In the lab, RuO2 (P42/mnm) shows a = 4.51, c = 3.11 Å (tetragonal) and a density of 6.97 g/cm³ (tetragonal, relative density). Calculations on tetragonal ruthenia (#136) with PBEsol yield a unit cell dimension a of 4.466 angstrom, a cell length c of 3.092 angstrom, a crystal density of 7.166 g/cm^3 and a mean nearest-neighbour (NN) spacing of 1.933 angstrom.
In experiments on Si2N2O (Cmc21), a = 8.871, b = 5.491, c = 4.85 Å (diffraction, on the paper's own axes) and the density is 2.81 g/cm³ (orthorhombic, theoretical (full) density). Calculations on orthorhombic disilicon dinitride oxide (#36) with PBEsol yield a unit cell dimension a of 8.931 angstrom, a unit cell dimension b of 5.521 angstrom, a cell length c of 4.868 angstrom, a crystal density of 2.773 g/cm^3 and a mean nearest-neighbour (NN) spacing of 1.671 angstrom.
In the lab, GeTe (R3m) shows a = 4.164, c = 10.69 Å (rhombohedral, 298 K, hexagonal axes) and a density of 6.14 g/cm³. With r2SCAN, we obtain for alpha-germanium(II) telluride a unit cell dimension a of 4.187 angstrom, a cell length c of 11.01 angstrom, a crystal density of 5.965 g/cm^3, a mean nearest-neighbour (NN) spacing of 2.816 angstrom, a minimum first-shell coordination distance d_min of Ge of 2.816 angstrom and a longest center-to-vertex distance in the Ge coordination polyhedron of 3.287 angstrom.
Experimentally, In (A6, I4/mmm) at ambient pressure has a = 3.25, c = 4.95 Å (body-centred tetragonal cell). Calculations on face-centered tetragonal indium metal (at p = 1.5 GPa) with PBEsol (remark: doubtful: the cell's symmetry or starting geometry may have kept it from a lower structure) yield a unit cell dimension a of 3.325 angstrom, a cell length c of 4.485 angstrom, a mean nearest-neighbour (NN) spacing of 3.249 angstrom, a minimum first-shell coordination distance d_min of In of 3.249 angstrom and a longest center-to-vertex distance in the In coordination polyhedron of 3.325 angstrom.
Calculations on rhombohedral GaN2Sc (#166) (-1% (0001) biaxial strain) with PBEsol yield a unit cell dimension a of 3.074 angstrom, a cell length c of 14.82 angstrom, a crystal density of 5.859 g/cm^3, a mean nearest-neighbour (NN) spacing of 2.149 angstrom, a minimum first-shell coordination distance d_min of Sc of 2.189 angstrom and a longest center-to-vertex distance in the Sc coordination polyhedron of 2.189 angstrom.
Calculations on tetragonal AsB2Sb (#115) (-0.75% (001) biaxial strain) with PBEsol yield a unit cell dimension a of 3.508 angstrom, a cell length c of 5.043 angstrom, a crystal density of 5.839 g/cm^3, a mean nearest-neighbour (NN) spacing of 2.132 angstrom, a minimum first-shell coordination distance d_min of Sb of 2.222 angstrom and a longest center-to-vertex distance in the Sb coordination polyhedron of 2.222 angstrom.
Measurements on AlCu2Ti (Fm-3m) at ambient pressure find a = 6.024 Å. Calculations on cubic AlCu2Ti (#225) (at p = 4 GPa) with PBEsol yield a unit cell dimension a of 5.910 angstrom, a crystal density of 6.499 g/cm^3, a mean nearest-neighbour (NN) spacing of 2.559 angstrom, a minimum first-shell coordination distance d_min of Cu of 2.559 angstrom, a longest center-to-vertex distance in the Cu coordination polyhedron of 2.559 angstrom and a volume change of -2.515 %.
When NbAl3 (I4/mmm) is measured, a = 3.845, c = 8.601 Å (diffraction). When NbAl3 (DO22, I4/mmm) is measured, the density is 4.5 g/cm³ (approximate). With PBEsol, we obtain for D022 niobium trialuminide (#139) a unit cell dimension a of 3.823 angstrom, a cell length c of 8.569 angstrom, a crystal density of 4.609 g/cm^3 and a mean nearest-neighbour (NN) spacing of 2.703 angstrom.
With r2SCAN, we obtain for tetragonal C2NbTa (#123) a unit cell dimension a of 3.164 angstrom, a cell length c of 4.473 angstrom, a crystal density of 11.04 g/cm^3 and a mean nearest-neighbour (NN) spacing of 2.237 angstrom.
As measured, AgIn2 (CuAl2 type, I4/mcm) at ambient pressure has a = 6.883, c = 5.615 Å. With PBEsol, we obtain for phi-AgIn2 (at p = 1 GPa) a unit cell dimension a of 6.762 angstrom, a cell length c of 5.634 angstrom, a crystal density of 8.703 g/cm^3, a mean nearest-neighbour (NN) spacing of 2.885 angstrom, a minimum first-shell coordination distance d_min of In of 2.919 angstrom and a longest center-to-vertex distance in the In coordination polyhedron of 3.616 angstrom.
With PBEsol, we obtain for tetragonal C2SiTi (#115) a unit cell dimension a of 3.168 angstrom, a cell length c of 9.227 angstrom, a crystal density of 3.584 g/cm^3, a mean nearest-neighbour (NN) spacing of 1.938 angstrom, a minimum first-shell coordination distance d_min of Si of 1.898 angstrom and a longest center-to-vertex distance in the Si coordination polyhedron of 1.920 angstrom.
Measurements on La2O2S (A-type rare earth oxide, P-3m1) find a = 4.051, c = 6.943 Å. Measurements on unstrained La2O2S (P-3m1) find a density of 5.77 g/cm³. With r2SCAN, we obtain for hexagonal lanthanum oxysulphide (+1.6% (0001) biaxial strain) a unit cell dimension a of 4.119 angstrom, a cell length c of 6.860 angstrom, a crystal density of 5.631 g/cm^3, a mean nearest-neighbour (NN) spacing of 2.516 angstrom, a minimum first-shell coordination distance d_min of La of 2.380 angstrom and a longest center-to-vertex distance in the La coordination polyhedron of 2.459 angstrom.
As measured, LaPb3 (L1_2, Pm-3m) at ambient pressure has a = 4.89 Å. With PBEsol, we obtain for cubic LaPb3 (#221) (at p = 8 GPa) a unit cell dimension a of 4.702 angstrom, a crystal density of 12.15 g/cm^3, a mean nearest-neighbour (NN) spacing of 3.325 angstrom, a minimum first-shell coordination distance d_min of Pb of 3.325 angstrom, a longest center-to-vertex distance in the Pb coordination polyhedron of 3.325 angstrom and a volume change of -10.62 %.
Experimentally, RuTi (Pm-3m) has a = 3.06 Å. Calculations on B2 RuTi (#221) with PBEsol yield a unit cell dimension a of 3.044 angstrom, a crystal density of 8.766 g/cm^3, a mean nearest-neighbour (NN) spacing of 2.636 angstrom, a minimum first-shell coordination distance d_min of Ti of 2.636 angstrom and a longest center-to-vertex distance in the Ti coordination polyhedron of 2.636 angstrom.
Calculations on tetragonal C3Si2Ti (#119) (+0.5% (001) biaxial strain) with PBEsol yield a unit cell dimension a of 3.159 angstrom, a cell length c of 13.52 angstrom, a crystal density of 3.447 g/cm^3, a mean nearest-neighbour (NN) spacing of 1.918 angstrom, a minimum first-shell coordination distance d_min of C of 1.894 angstrom and a longest center-to-vertex distance in the C coordination polyhedron of 2.015 angstrom.
Experimentally, Sn (tetragonal, I41/amd) at ambient pressure has a = 5.832, c = 3.182 Å (powder, 298 K, X-ray diffraction). Experimentally, Sn (white, tetragonal, I41/amd) at ambient pressure has a density of 7.31 g/cm³ (298 K). With PBEsol, we obtain for β-elemental tin (at p = 3 GPa) a unit cell dimension a of 5.730 angstrom, a cell length c of 3.121 angstrom, a crystal density of 7.693 g/cm^3, a mean nearest-neighbour (NN) spacing of 2.970 angstrom, a minimum first-shell coordination distance d_min of Sn of 2.970 angstrom and a longest center-to-vertex distance in the Sn coordination polyhedron of 3.121 angstrom.
With PBEsol, we obtain for GeC (R-3m) (+2.4% biaxial strain in the (0001) plane) a unit cell dimension a of 3.298 angstrom, a cell length c of 16.31 angstrom, a crystal density of 5.490 g/cm^3, a mean nearest-neighbour (NN) spacing of 1.798 angstrom, a minimum first-shell coordination distance d_min of Ge of 2.032 angstrom and a longest center-to-vertex distance in the Ge coordination polyhedron of 2.032 angstrom.
Calculations on rhombohedral AlInN2 (#160) with PBEsol yield a unit cell dimension a of 3.298 angstrom, a cell length c of 16.37 angstrom, a crystal density of 5.485 g/cm^3 and a mean nearest-neighbour (NN) spacing of 1.951 angstrom.
Experimentally, InP (cubic -43m, F-43m) at ambient pressure has a density of 4787 kg/m³. Experimentally, InP (cubic, F-43m) at ambient pressure has a = 5.87 Å (single crystal). With PBEsol, we obtain for zincblende indium monophosphide (at p = 4 GPa) a unit cell dimension a of 5.778 angstrom, a crystal density of 5.020 g/cm^3, a mean nearest-neighbour (NN) spacing of 2.502 angstrom, a minimum first-shell coordination distance d_min of P of 2.502 angstrom, a longest center-to-vertex distance in the P coordination polyhedron of 2.502 angstrom and a volume change of -5.173 %.
Measurements on unstrained AlF3 (R-3c) find a = 4.93 Å. Measurements on unstrained AlF3 (trigonal, R-3c) find a density of 3.1 g/cm³. With PBEsol, we obtain for α-aluminium trifluoride (#167) (-1.5% (0001) biaxial strain) a unit cell dimension a of 4.872 angstrom, a cell length c of 12.58 angstrom, a crystal density of 3.237 g/cm^3, a mean nearest-neighbour (NN) spacing of 1.807 angstrom, a minimum first-shell coordination distance d_min of Al of 1.807 angstrom and a longest center-to-vertex distance in the Al coordination polyhedron of 1.807 angstrom.
With PBEsol, we obtain for WMo2 (I4/mmm) a unit cell dimension a of 3.137 angstrom, a cell length c of 9.418 angstrom, a crystal density of 13.47 g/cm^3 and a mean nearest-neighbour (NN) spacing of 2.717 angstrom.
Experiment gives KMgP (P4/nmm) a = 4.446, c = 7.544 Å. With PBEsol, we obtain for tetragonal KMgP (#129) a unit cell dimension a of 4.420 angstrom, a cell length c of 7.529 angstrom, a crystal density of 2.131 g/cm^3, a mean nearest-neighbour (NN) spacing of 2.877 angstrom and an average distance from P to its 4 nearest neighbors of 2.625 angstrom.
Measurements on BaMg2Sb2 (Al2CaSi2 type, P-3m1) at ambient pressure find a density of 4.47 g/cm³ (X-ray density). Measurements on BaMg2Sb2 (P-3m1) at ambient pressure find a = 4.768, c = 8.129 Å (polycrystal, powder X-ray diffraction). Calculations on trigonal BaMg2Sb2 (#164) (at p = 4.5 GPa) with PBEsol yield a unit cell dimension a of 4.625 angstrom, a cell length c of 7.783 angstrom, a crystal density of 4.947 g/cm^3, a mean nearest-neighbour (NN) spacing of 2.921 angstrom, a minimum first-shell coordination distance d_min of Ba of 3.356 angstrom and a longest center-to-vertex distance in the Ba coordination polyhedron of 3.356 angstrom.
In the lab, unstrained Ba2ClCuO2 (R-3m) shows a = 4.264, c = 28.57 Å (diffraction). With PBEsol, we obtain for rhombohedral Ba2ClCuO2 (#166) (+1% strain applied along the [0001] axis) a unit cell dimension a of 4.220 angstrom, a cell length c of 28.40 angstrom, a crystal density of 4.613 g/cm^3, a mean nearest-neighbour (NN) spacing of 2.293 angstrom, a minimum first-shell coordination distance d_min of Cl of 3.300 angstrom and a longest center-to-vertex distance in the Cl coordination polyhedron of 3.300 angstrom.